| formula | symmetry | system | experiment | theory | remark | theoretical widest gap near the Fermi level [eV] | theoretical gap between filled and empty levels [eV] |
|---|---|---|---|---|---|---|---|
| distrontium stannate (Sr2SnO4) | P42/ncm | point defect Si_O (site 1 of 3), substituted fraction x = 1/16 | undoped Sr2SnO4 (Cmce): optical gap 4.6 eV (roughly, at an unstated temperature, by optical absorption) | r2SCAN+rVV10 | doubtful: the moment doesn't fit the electron count, so bands are partly filled on this k-mesh | 0.319 | 0.000 |
| Rb2PdH6 | Fm-3m | - | - | MS-PBEl | - | 4.115 | 4.115 |